Rb2SiF6 (space group P-3m1, No. 164) by PBEsol => atomic volume 15.1 A^3/atom
A15 Mo3Pt (space group Pm-3n, No. 223) by PBEsol => atomic volume 15.2 A^3/atom [expt.: volume 15.50 Å³/atom (diffraction)]
ErPtSi (space group Pnma, No. 62) by r2SCAN => atomic volume 18.1 A^3/atom
YPdSb (space group F-43m, No. 216) by HSE06+D3 => atomic volume 22.4 A^3/atom
RbPbBr3 (space group Cmcm) by r²SCAN+rVV10 => atomic volume 35.4 A^3/atom
calcite-type ScBO3 (space group R-3c) by r2SCAN => atomic volume 10.0 A^3/atom [expt.: volume 9.93 Å³/atom (diffraction)]
Cs2PbF6 (space group P-3m1, No. 164) by r2SCAN => atomic volume 19.9 A^3/atom
NaTaF6 (space group Fm-3m, No. 225) by r2SCAN => atomic volume 18.2 A^3/atom
LaCuZnP2 (space group P3m1, No. 156) by r2SCAN => atomic volume 19.3 A^3/atom
Li2SiF6 (space group P321) by r²SCAN+rVV10 => atomic volume 9.4 A^3/atom
A15 Nb3Ga (space group Pm-3n, No. 223) by r2SCAN => atomic volume 17.2 A^3/atom [expt.: volume 17.21 Å³/atom (diffraction)]
L10 PtCd by r2SCAN => atomic volume 17.0 A^3/atom